Task: estimate the MACE-MPA-0 (machine-learned potential) result for rock-salt CsBr (Fm-3m) (-4.5% biaxial strain in the (001) plane, other dimensions held).
Answer: ΔE vs. the undeformed cell 21.80 meV/atom and average in-plane normal stress (+ tensile, − compressive) -1.873 GPa

Q: What does MACE-MPA-0 (machine-learned potential) give for TaCo3 (R-3m) (+4.5% uniaxial strain along [0001])?
A: The ΔE vs. the undeformed cell is 22.45 meV/atom and the uniaxial stress σ (positive in tension) is 12.73 GPa.

Q: What does LDA give for orthorhombic Mo₆W (Fmmm, No. 69) ((001)-plane biaxial strain: +2.25%)?
A: The N(E) within ~0.2 eV of EF is 0.586 states/eV per atom.

Q: What does PBE give for cubic ordered Al₀.₇₅In₀.₂₅N (P-43m, No. 215) (pressurized to 1.5 GPa)?
A: The lowest ω_opt(Γ) (< 0 if imaginary) is 192.6 cm⁻¹.

Q: What does WC give for orthorhombic VTi₂WSe₈ (Cmm2, No. 35)?
A: The N(E) within ~0.4 eV of EF is 0.663 states/eV per atom, the spin polarization around the Fermi energy is 21.76 % and the largest local magnetic moment (spin contribution) is 1.320 μ_B.

Q: What does PBE+D3(BJ) give for trigonal ZrTe₂ (P-3m1, No. 164)?
A: The ρ_calc is 6.758 g/cc, the ⟨dNN⟩ is 2.888 Å, the lattice parameter along the a axis is 3.875 Å, the lattice constant c is 6.545 Å and the average Zr-site bond length (6 nearest neighbors) is 2.888 Å.
Experiment gives it a density of 6.38 g/cm³ and a = 3.95 Å (CdI2 type).

Task: estimate the PBE result for TaSi5C5Sn (P3).
Answer: formation energy from the elements 0.36 eV/atom

Q: What does vdW-DF-C09 give for tetragonal TiMgSe₃ (P4mm, No. 99) (remark: doubtful: the gap is so narrow that the bands may be inverted)?
A: The electron effective mass is 0.50 m_e.

Task: estimate the Stillinger-Weber (force field) result for wurtzite CdS (P6₃mc, No. 186) ((10-10)-plane biaxial strain: -1%).
Answer: volume 24.5 Å^3/atom
Experiment gives unstrained CdS (P63mc) a volume of 25.12 Å³/atom (diffraction).

Task: estimate the PBE result for monoclinic FeRuS₄ (P2/m, No. 10) (remark: doubtful: it includes the strain energy of another functional's geometry).
Answer: formation energy from the elements -0.50 eV/atom

Q: What does LDA give for Hf2Nb (P-3m1)?
A: The N(E) within ~0.2 eV of EF is 1.010 states/eV per atom.

Task: estimate the PBE result for tetragonal GeSb₂Te₄ (I-4m2, No. 119) (pressurized to 2 GPa).
Answer: lattice parameter along the a axis 6.023 Å, lattice constant c 11.86 Å, ρ_calc 6.379 g/cc, ⟨dNN⟩ 2.969 Å, shortest center-to-vertex distance in the Sb coordination polyhedron 3.012 Å and distance from antimony to the furthest atom in its first coordination sphere 3.055 Å
When GeSb2Te4 (stable, layered, R-3m) at ambient pressure is measured, the density is 6.467 g/cm³ (calculated from lattice parameters).

Task: estimate the PET-MAD-S 1.6+D3(BJ) (machine-learned potential) result for rhombohedral ordered Ge₀.₅Si₀.₅N (R3m, No. 160).
Answer: volume 13.5 Å^3/atom

Task: estimate the HSE06@PBE result for monoclinic Al₃Ga₂P₂As₃ (Cm, No. 8).
Answer: theoretical minimum direct energy gap 2.528 eV

Task: estimate the PBEsol result for TiSiC2 (P-4m2).
Answer: electron effective mass 0.50 m_e

Q: What does SevenNet-0 (machine-learned potential) give for rhombohedral ordered CoGe₀.₂₅Si₀.₇₅ (R3, No. 146) (pressurized to 16 GPa)?
A: The lowest ω_opt(Γ) (< 0 if imaginary) is 171.0 cm⁻¹.